Computed values

compound, space group, case, method, remark, result, observed
HfSrO₃, R3̄c, -, r²SCAN, -, min. optical phonon freq. at Γ (imag. as negative) -33.54 cm-1; mean electronic dielectric constant ε∞ 4.078; long-wavelength refractive index n∞ averaged over polarisation directions 2.019; ne − no -0.026, -
WO₂Cl₂, Pmc2₁, -2% biaxial strain parallel to (100), M08-SO, -, computed minimum direct energy gap 5.585 eV, unstrained WO2Cl2 (Cc): band gap 2.8 eV (UV-vis diffuse reflectance)
ordered PbSe₀.₈Te₀.₂, C2/m, uniaxial strain ∥ [001]: -0.75%, GGA-PBEsol, -, atomic volume 29.3 Å^3/atom, -
SnFeCo₂, P4/mmm, -, TM, -, formation energy from the elements -0.09 eV atom⁻¹, -
ordered CdGe₀.₅Si₀.₅AsP, C2, -, GGA-PBEsol, doubtful, mean electronic dielectric constant ε∞ 13.61; long-wavelength refractive index n∞ averaged over polarisation directions 3.688, -
ordered MgSn₀.₅Si₀.₅N₂, I4̄2m, at 10 GPa, r²SCAN, -, cell length a 4.436 Å; lattice constant c 9.288 Å; calculated density 4.569 g/cm3; mean nearest-neighbour (NN) spacing 1.850 Å; shortest center-to-vertex distance in the Si coordination polyhedron 1.742 Å; maximum distance from Si to its first-shell neighbors 1.742 Å, -
ZnAuPdZr, F4̄3m, -, r²SCAN, -, formation energy from the elements -0.58 eV atom⁻¹, -
MgBaAsBr, P4/nmm, -1% biaxial strain parallel to (110), r²SCAN, -, ΔE vs. the undeformed cell 1.387 meV atom⁻¹; ⟨σ∥⟩ (tension positive) -0.764 GPa, -
AgCuPtSb, F4̄3m, -, HSE, -, average DOS within approximately ±0.2 eV of the Fermi level 0.246 states/eV per atom; average Fermi velocity 9.427 10⁵ m/s, -
GaSrN, P4/nmm, -, GGA-PBEsol, -, average DOS within approximately ±0.2 eV of the Fermi level 0.173 states/eV per atom; orientationally averaged unscreened plasma frequency 3.429 eV; intraband plasma energy for polarisation parallel to the basal plane 3.898 eV; c-axis Drude plasma frequency 2.209 eV; ρ0λ averaged over transport directions 29.85 10⁻¹⁶ Ω m²; ab-plane ρ × λ 24.61 10⁻¹⁶ Ω m², -
CdSb2, I4122, +0.75% biaxial strain in the (110) plane, HSE, -, computed minimum direct energy gap 0.695 eV, -
HIrS₂, R3m, -, MACE-MPA-0 (machine-learned potential), doubtful: it relaxed to a cell whose proportions differ from the given one's by over 8%; without LO-TO splitting, top zone-centre optical mode 2275 cm-1, -
ordered AgGaSe₁.₅Te₀.₅, R3m, -, HSE06+D3(BJ), -, computed band-gap energy 0.00 eV, -
VOCl, C2/m, -, TM, -, average DOS within approximately ±0.2 eV of the Fermi level 0.431 states/eV per atom; spin polarisation of the electronic states near the Fermi level 100 %; largest single-site spin moment (m_max) 1.908 μ_B, "VOCl (orthorhombic, Pmmn): ordered moment 1.48 μB (for V, 4 K)"
InCdPS, R3m, -, HSE, -, cell length a 4.165 Å; lattice constant c 20.47 Å; calculated density 4.702 g/cm3; mean nearest-neighbour (NN) spacing 2.537 Å; S–neighbour distance averaged over the 4 closest atoms 2.571 Å, -
D022 Al₃V, I4/mmm, uniaxial strain ∥ [100]: +1.6%, PBEsol+DMFT, -, maximum dynamically screened moment of a d shell in the paramagnetic state 0.159 μ_B; largest instantaneous d-shell magnetic moment 1.850 μ_B; mass enhancement factor 1.262, -